Crystal & Symmetry & Case & Theory & Result & measured \\
\hline
GeNF & P2₁3, cubic & - & r2SCAN & ΔH_f -1.1 eV/atom & - \\
chalcopyrite zinc silicon arsenide & - & - & r2SCAN+rVV10 & ΔH_f -0.3 eV/atom & formation enthalpy -92.9 kJ/mol \\
alpha-thorium dicarbide & - & - & r2SCAN+rVV10 & net magnetic moment μ 0.0 μB/atom & - \\
TlSbSe₂ & P1, triclinic & - & r2SCAN+rVV10 & theoretical band-gap energy 1.1 eV & TlSbSe2 (monoclinic, P21): band gap 0.82 eV (single crystal) \\
CuTa₂Se₄ & Pm, monoclinic & - & r2SCAN with spin-orbit coupling & r2SCAN average energy separation of spin-split bands at the Fermi level 136 meV & - \\
sodium bromite & C2/c, monoclinic & - & r2SCAN & static dielectric constant 5 & - \\
Ge2S3 & Cmcm & - & HSE06 & theoretical smallest direct band-gap energy E_g,dir 2.56 eV & - \\
Na2BeTiO4 & I-4 & - & r2SCAN & net magnetic moment μ 0.0 μB/atom & - \\
CaLa₃Zn₄Te₂ & R3̄m, rhombohedral & - & r2SCAN & mean atomic volume 27 Å3/atom & - \\
Na2NiF6 & R-3 & temperature: 300 & PET-OMat, anharmonic (SCPH), at 300 K (on a structure that the potential relaxed and DFT didn't) & SCPH atomic volume at 300 K using a machine learning interatomic potential 13.68 Å3/atom & - \\
RbZn₄AsP₂ & P4/mmm, tetragonal & - & HSE06 with spin-orbit coupling & conduction-band-edge spin splitting calculated with HSE06 0.000 meV; HSE06 band-gap energy (SOC included) 0.91 eV; HSE06 spin splitting at the valence band maximum 0.000 meV; Δ_SO (HSE06+SOC) 0.164 eV; α_R (CBM, HSE06) 0.00 eV Å; Rashba parameter at the valence band maximum (HSE06) 0.00 eV Å & - \\
L12 FeNi3 & Pm-3m & - & PBE & max. atomic moment 2.91 μ_B; saturation magnetisation μ_0M_s 1.27 T; magnitude of the spin polarisation of the Fermi-level density of states 60 %; energy advantage of parallel spin alignment over the best alternative arrangement 59 meV per magnetic atom & ordered moment 2.75 μB (for Fe, neutron diffraction), saturation magnetisation 1.21 T (aged for maximum atomic ordering, approximate value) \\
SnS2 & I41/amd & - & r2SCAN+rVV10 & theoretical band-gap energy 0.9 eV & SnS2 (CdI2 type, P-3m1): band gap 2.21 eV (single crystal, 300 K, indirect, allowed transitions, optical absorption) \\
Na₃InCl₄ & R3m, rhombohedral & no spin & r2SCAN & ΔH_f -1.7 eV/atom & - \\
GaSeCl & P3m1, trigonal & - & HSE06+D3 & theoretical band-gap energy 3.4 eV & - \\
TiAu₂ & I4/mmm, tetragonal & - & r2SCAN & ΔH_f -0.5 eV/atom & - \\
LaBiS₂I₂ & Pmm2, orthorhombic & - & r2SCAN+D4 & electron DOS mass 1.48 m₀; smallest splitting between the lowest and next conduction bands near the conduction band minimum 0.94 eV; smallest principal value of the conduction-band effective mass tensor 0.11 m₀; CB to CB+1 separation ΔE at the CBM k-point 1.16 eV; DOS effective mass m_d* for holes 1.53 m₀; minimum energy spacing between the highest and second-highest valence bands near the band edge 0.15 eV & - \\
cubic zinc cyanide & P4̄3m, cubic & - & PBE0 & electronic band gap at the PBE0 level 8.48 eV & - \\
CuCo2S4 & Fd-3m & - & linear response in r2SCAN & electron-phonon coupling constant λ 0.53 & - \\
SrHfN₂ & P6₃/mmc, hexagonal & - & r2SCAN+rVV10 & mean atomic volume 14 Å3/atom & - \\
SrHfF₆ & Cmme, orthorhombic & - & r2SCAN & net magnetic moment μ 0.0 μB/atom & - \\
Sr₃GaGeN₂ & P2₁/m, monoclinic & - & r2SCAN+rVV10 & ΔH_f -0.8 eV/atom & - \\
RbZnAlP₂ & I4̄m2, tetragonal & - & r2SCAN & net magnetic moment μ 0.0 μB/atom & - \\
β-calcium nitride & - & - & r2SCAN & electron DOS mass 0.31 m₀; smallest principal value of the conduction-band effective mass tensor 0.22 m₀; effective electron mass m_n* in the direction of largest mass 0.38 m₀; CB to CB+1 separation ΔE at the CBM k-point 2.11 eV; DOS effective mass m_d* for holes 8.22 m₀; effective hole mass m_h* along the direction of smallest mass 2.12 m₀ & - \\
LiSbS₂ & C2/c, monoclinic & - & an independent-particle absorption spectrum (r2SCAN+rVV10, shifted to HSE06's gap) & double refraction for 589 nm light 0.160; real refractive index (589 nm) 3.56; theoretical offset of the absorption edge above E_g 0.39 eV & - \\
KAg(CN)₂ & P3̄1c, trigonal & - & HSE06 & static dielectric constant 4 & - \\
fluorite-type platinum dialuminide & - & - & r2SCAN+rVV10 & net magnetic moment μ 0.0 μB/atom & - \\
Cu₄TiTe₄ & P4̄3m, cubic & - & r2SCAN+rVV10 & mean atomic volume 23 Å3/atom & - \\
iridium(III) bromide & R3̄, rhombohedral & - & r2SCAN+rVV10 & theoretical band-gap energy 1.9 eV & - \\
CsCaICl₂ & I4/mcm, tetragonal & - & r2SCAN+rVV10 & ΔH_f -2.4 eV/atom & - \\
Sr₂NiN₂ & I4/mmm, tetragonal & - & r2SCAN & mean atomic volume 18 Å3/atom & - \\
CaNiSi & Pnma, orthorhombic & - & r2SCAN+rVV10 & width of the hyperbolic energy window 0.00 eV; C*_ab 3; L* value 68; color coordinate a* 1; colour coordinate b* -3; minimum plasma frequency over polarization directions 3.40 eV & - \\